First-principles data

crystal, space group, functional, remark, result, measured
"Si: silicon with 1 As, 1 F and 2 H added, and 2 Si removed, structure 05b5b6", -, r2SCAN meta-GGA, -, energy relative to the initial configuration -2.01 eV, -
Cs2(IO3)I, R3m, r2SCAN meta-GGA, -, ion-clamped dielectric constant (r²SCAN) 3.04, -
"solid solution of 32 mol% AlN in GaN, Zn-doped at a level of 10^15.5 cm⁻³, grown under hydrogen (10^0 bar, 800 °C, anion share 1) and thermally annealed at 800 °C", -, VASP (PBEsol with hybrid band edges), "hydrogen from H2 or its compound with the anion, whichever gives it the lower chemical potential", EA − EV 1.02 eV, -
Pa3Sb4, I-43d, DFT (PBE), -, mean atomic volume 27.5 A^3/atom, -
⅓ CN + ⅓ F + ⅓ P on the C face of 3C-SiC(111) at −1% strain, -, DFT (PBEsol), -, grafting energy E_graft 0.596 eV per site, -
OsPtSi(1 1 0) surface, Pnma, r2SCAN meta-GGA, -, specific surface energy 2.20 J m-2, -
WC-type molybdenum monophosphide, -, DFT (PBE), -, mean atomic volume 14.5 A^3/atom, volume 14.35 Å³/atom (diffraction)
LaCo2Ge2, I4/mmm, DFT (PBE), -, ΔEf -0.58 eV per atom, -
Na2ZrBr6, R-3, rev-vdW-DF2, -, ΔEf -1.51 eV per atom, -
sodium hexafluorotantalate, R-3, r2SCAN+rVV10, -, mean atomic volume 14.3 A^3/atom, -
"TiN/HfO2/SiO2 (t_HfO2 = 1.2 nm, t_SiO2 = 0.4 nm, 2 C + 1 N in the O plane)", -, DFT (PBE), -, interfacial work of separation 8.23 J m-2, -
YAgTe2, P3m1, HSE06 hybrid DFT, -, calculated band-gap energy 1.79 eV, -
V3Zn2Ga2Al5(1 1 3) surface, P4/mmm, "PET-MAD (on structures that it relaxed, not DFT)", -, "dissociative adsorption barrier of gas-phase H2 (MLIP, on MLIP-relaxed structures) 0.00 eV; energy barrier for H2(ads) dissociation from a machine learning force field (MLFF), with structures optimised by the same model 0.20 eV", -
IrSeI, F-43m, HSE06+D3, -, calculated band-gap energy 2.06 eV, -
DyCoSi3, P-6m2, r2SCAN meta-GGA, -, calculated density 6.47 g/cm^3; decomposition energy ΔEd (compound minus competing phases) -8 meV/atom; DOS at EF 0.17 per eV per atom, -
Pt electrode separated from the Ge(110) substrate by 3 ZnS planes, -, DFT (PBEsol), -, common logarithm of the midgap density of states (DOS) 13.23 per eV and cm²; interfacial work of separation 1.24 J m-2, -